First-principles data

## Sn2PtSSe5 [P3m1], at 4 GPa
HSE06 results
calculated minimum direct band gap: 1.593 eV

## Bi2TaNbO8 [P2]
HSE06 results
remark: doubtful: it includes the strain energy of another functional's geometry
mixing enthalpy with respect to P2/c BiNbO4 and P2/c BiTaO4: 0.466 meV per atom

## MgHgS2 [I41/amd], lattice fixed to that of MgCdS2
PBEsol results
calculated band gap: 0.00 eV

## elpasolite Cs2AgInCl6
r2SCAN results
remark: without LO-TO splitting
ω_max(Γ): 283 cm-1
expt.: highest zone-centre phonon 298 cm⁻¹ (powder, Raman spectroscopy)

## Pd2InAl [P4/mmm]
TPSS results
mean atomic volume: 15.9 Å³ per atom

## Cd2Zn3S4Se [Imm2]
PBEsol results
formation energy per atom: -0.71 eV atom⁻¹

## HfZr4S3Se7 [P3m1]
rVV10 results
mean atomic volume: 25.1 Å³ per atom

## ScTi [P-6m2], periodic 3/3 multilayer
PBEsol results
density of states within about 0.4 eV of the Fermi energy: 1.434 states/eV per atom
spin polarization near the Fermi level: -0.51 %
largest single-site spin moment (m_max): 0.299 μB
polarization-averaged intraband plasma energy: 2.628 eV
unscreened plasma energy in the basal plane: 2.810 eV
unscreened plasma frequency along c: 2.220 eV

## Li2HgSiTe4 [I-42m]
r²SCAN+D4 results
formation energy per atom: -0.53 eV atom⁻¹

## Cs2ZrBr5I [I4mm]
HSE06 results
calculated band gap: 3.36 eV

## AlLa2Y [P4/mmm]
PBEsol results
ρ_calc: 5.630 g/cm³
mean nearest-neighbor separation: 3.353 Å
lattice parameter a: 5.487 Å
lattice constant c: 3.857 Å
⟨d⟩ from the Al site to its 14 NNs: 3.576 Å

## RbB3S5 [P1], on the lattice of KB3S5
LDA results
calculated minimum direct band gap: 2.447 eV